Calculated properties

Rb2Ni3Se4 [Fmmm] by r2SCAN+SOC → r2SCAN+SOC band gap 0.68 eV
AgPSe3 [C2/m] by r2SCAN+SOC → r2SCAN+SOC band gap 0.99 eV
Rb3Tl3HgF8 [R-3m] by r2SCAN+SOC → r2SCAN+SOC band gap 3.20 eV
K6Si2OS6 [P21/c] by r2SCAN+SOC → r2SCAN+SOC band gap 3.94 eV
LaSeF (lanthanum fluoride selenide) [P63/mmc] by r2SCAN+SOC → r2SCAN+SOC band gap 2.59 eV [measured: LaSeF (P4/nmm): band gap 2.3 eV (powder, diffuse reflectance)]
Rb2CoH5 [P4/mmm] by r2SCAN+SOC → r2SCAN+SOC band gap 0.88 eV
C6H10Cl2Cu2N2O2 [C2/c] by r2SCAN+SOC → r2SCAN+SOC band gap 3.07 eV
Rb2UO2S2 [C2/m] by r2SCAN+SOC → r2SCAN+SOC band gap 1.36 eV
C8H8OS2 [P-1] by r2SCAN+SOC → r2SCAN+SOC band gap 2.15 eV
KPb2ScCl8 [P2/m] by r2SCAN+SOC → r2SCAN+SOC band gap 3.13 eV
RbIF2 [R-3m] by r2SCAN+SOC → r2SCAN+SOC band gap 2.28 eV
Rb2Y2Se3S [P3m1] by r2SCAN+SOC → r2SCAN+SOC band gap 2.17 eV
C10H20MoN2O2 [P-1] by r2SCAN+SOC → r2SCAN+SOC band gap 2.40 eV
Na3P (sodium phosphide) [P63cm] by r2SCAN+SOC → r2SCAN+SOC band gap 0.94 eV
Ba3LaInO6 [R-3c] by r2SCAN+SOC → r2SCAN+SOC band gap 3.63 eV
Cd6TiO8 [Fm-3m] by r2SCAN+SOC → r2SCAN+SOC band gap 0.81 eV